## YSO in P1
r²SCAN results
remark: doubtful: it includes the strain energy of another functional's geometry
E_rel (reference: Cm ordering, 82% unlike pairs): -142.9 meV atom⁻¹

## ordered FeCo2Si1.5Ge0.5 in Pmm2, -2% [001] uniaxial strain
PBEsol results
DOS within ~0.2 eV of EF: 0.765 states/eV per atom
spin polarization around the Fermi energy: -29.25 %
maximum local spin moment: 1.955 Bohr magnetons
E(ε) − E(0): 4.753 meV atom⁻¹
tension-positive uniaxial stress: -6.166 GPa

## PCl5 in P4/nmm
HSE06+D3(BJ) results
calculated Eg: 2.56 eV

## Ga5AlB2N8 in P3m1, at 12 GPa
MACE-MPA-0 (machine-learned potential) results
volume: 9.5 A^3/atom

## CsRbIrCl4Br2 in I-4m2, (001) in-plane biaxial strain of +2.4%
r²SCAN results
(001) out-of-plane strain: -2.959 %

## LaAuZn in Pnma, lattice fixed to that of CaAuZn
HSE12s+SOC results
calculated Eg: 0.00 eV

## NaCrHfTe4 in Cm
r²SCAN results
formation energy from the elements: -0.84 eV/atom

## Sc2MnCdC in P4/mmm
SevenNet-l3i5 (machine-learned potential) results
volume: 16.5 A^3/atom

## RhTeBr in C2/m
r2SCAN+D3(BJ) results
formation energy from the elements: -0.63 eV/atom

## In3Ga4SbAs6 in Cm, (001) in-plane biaxial strain of +2%
r²SCAN results
longest Ga bond length in the first coordination shell: 2.650 Å
(001) out-of-plane strain: -1.028 %

## Ti5CuAl4 in P4/mmm
BEEF-vdW results
formation energy from the elements: -0.35 eV/atom

## LiS in P63/mmc, +4.5% biaxial strain in the (0001) plane
HSE06 results
lattice parameter along the a axis: 4.141 Å
lattice parameter c: 9.528 Å
crystallographic density Dx: 1.831 g/cm3
mean nearest-neighbour (NN) spacing: 2.398 Å
shortest Li–neighbor distance in the first coordination shell: 2.616 Å
longest Li bond length in the first coordination shell: 2.731 Å

## Sn3PtNi12 in P4/mmm
PBEsol results
calculated Eg: 0.00 eV

## yttrium tantalate (YTaO4) in P-4m2, pressurized to 10 GPa
GW (G₀W₀@LDA) results
calculated smallest direct gap: 4.434 eV
lab value: YTaO4 (C2/c) at ambient pressure: band gap = 5.0 eV (transmittance)

## AuSn2Bi in P4/mmm
PBEsol results
volume: 24.8 A^3/atom

## C2H6Mg in P21/c, on the lattice of C2H6Zn
r2SCAN+D3(BJ) results
remark: doubtful
hole conductivity effective mass (directional harmonic mean): 2.024 m_e

## TlYbS2 in P63/mmc
PBEsol results
C13: 33.92 GPa
C33: 100.7 GPa
C44: 27.87 GPa
ν_VRH: 0.269
vL (polycrystal): 3.497 km s⁻¹
polycrystalline transverse sound velocity: 1.967 km s⁻¹

## ordered Mg0.5Cd0.5Se0.5Te0.5 in R3m
PET-MAD-S 1.6 (machine-learned potential) results
lowest optical phonon frequency at Γ (imaginary shown as negative): 44.12 1/cm

## In3Ga3P2Sb3As in P1
r²SCAN results
lattice parameter along the a axis: 6.031 Å
lattice parameter b: 6.082 Å
lattice parameter c: 9.527 Å
crystallographic density Dx: 5.284 g/cm3
mean nearest-neighbour (NN) spacing: 2.542 Å

## Cr3B4 in Immm
PBEsol results
DOS within ~0.2 eV of EF: 0.641 states/eV per atom

## Ta2TiSi2C5 in P3m1, P3m1 order with 30% unlike pairs
HSE06 results
calculated Eg: 0.00 eV

## TiTaCr2N4 in Pmm2, at 4.5 GPa
WC results
calculated Eg: 0.00 eV

## Hf2PdNi3Al2 in P3m1, -1.5% [11-20] uniaxial strain
r²SCAN results
lattice parameter along the a axis: 4.100 Å
lattice parameter c: 8.191 Å
crystallographic density Dx: 9.760 g/cm3
mean nearest-neighbour (NN) spacing: 2.491 Å
shortest Al–neighbor distance in the first coordination shell: 2.419 Å
longest Al bond length in the first coordination shell: 2.530 Å

## wurtzite cadmium telluride in P6_3mc
PET-OMat-S+D3(BJ) (machine-learned potential) results
Hill-averaged shear modulus GH: 12.22 GPa
polycrystalline Young's modulus (Hill): 33.33 GPa
C11: 57.72 GPa
C12: 35.14 GPa
C13: 27.88 GPa
C33: 68.49 GPa
lab value: CdTe (F-43m): shear modulus = 13.9 GPa (polycrystal); CdTe (zincblende, F-43m): Young's modulus = 37 GPa